Computed values

tetragonal U$_2$Ru$_2$Sn (P4/mbm), (100) facet, 11.2 Å thin film
functional: PBEsol+SOC
work function Φ: 3.4 eV

hexagonal Y$_2$Ni$_2$Te (P-6m2), Ni$_{i}^{0}$, 35-atom supercell, referenced to the pure elements
functional: PBEsol
defect formation energy: 0.3 eV

PtAu$_3$, thin film exposing the (11-20) face, ~7 Å thick ({110} of the parent cubic lattice), outermost Au replaced by Ni
functional: PBEsol
mean NN distance: 2.508 angstrom
thickness t measured between outermost atomic centres: 5.050 angstrom
shortest interatomic distance between a substituted site and the remainder of the film: 2.473 angstrom

rhombohedral Pt$_2$NiGe$_4$ (R-3m), (11-20) facet, 3.9 Å thin film
functional: HSE06
remark: doubtful: it includes the strain energy of another functional's geometry
surface energy γ: 1.0 J/m^2

tetragonal TiBi (P4/nmm), ultrathin sheet, 2-layer
functional: LDA
average DOS within approximately ±0.2 eV of the Fermi level: 0.827 states/eV per atom

monoclinic Sc$_3$Ru$_2$Co (C2/m)
functional: optPBE-vdW
average DOS within approximately ±0.4 eV of the Fermi level: 0.819 states/eV per atom

rhombohedral AgPd$_4$Sn (R3)
functional: AM05
remark: doubtful: it includes the strain energy of another functional's geometry
alloy formation enthalpy from the R32 parent compounds Pd$_5$Sn and Ag$_5$Sn: -0.159 meV per atom

Ti4Ir7Si6 (Im-3m), Mg substituting for Ti, 1 in 8
functional: r2SCAN
substitution energy E$_{sub}$: 0.5 eV

rhombohedral Ta$_2$AlC (R3m), (11-20) facet, 6.1 Å thin film
functional: HSE06
remark: doubtful: it includes the strain energy of another functional's geometry
surface energy γ: 3.0 J/m^2

chalcopyrite AgAlSe2 (I-42d)
functional: r²SCAN+D3(BJ)
theoretical widest band gap in the vicinity of the Fermi level: 1.767 eV
theoretical E$_{LUMO}$ − E$_{HOMO}$: 1.767 eV
measured: band gap = 2.55 eV

rhombohedral CdZn$_4$SeTe$_4$ (R3m), (11-20) facet, 8.6 Å thin film
functional: HSE06
E$_{vac}$ − E$_{VBM}$: 5.9 eV

orthorhombic V$_3$WC$_4$ (Fmm2)
functional: PET-OMat-S (machine-learned potential)
bulk modulus K: 327 GPa

rhombohedral Cd$_2$Zn$_3$SSe$_4$ (R3m)
functional: HSE06
theoretical widest band gap in the vicinity of the Fermi level: 1.824 eV
theoretical E$_{LUMO}$ − E$_{HOMO}$: 1.824 eV

fergusonite LuNbO4 (C2/c), Br substituting for O (4-fold site), 1 in 16
functional: HISS
theoretical widest band gap in the vicinity of the Fermi level: 2.931 eV
theoretical E$_{LUMO}$ − E$_{HOMO}$: 2.634 eV
net magnetic moment of the simulation cell (spin only): 1 Bohr magnetons
maximum local spin moment: 0.498 Bohr magnetons

tetragonal Au$_5$Cu$_4$ (I4/mmm), (001) facet, 7.3 Å thin film
functional: SG4
work function Φ: 4.6 eV

monoclinic Zn$_3$Ta$_2$O$_8$ (C2/c), La$_{Ta}$, site fraction 1/4
functional: r2SCAN
net magnetic moment of the simulation cell (spin only): 2 Bohr magnetons
maximum local spin moment: 0.591 Bohr magnetons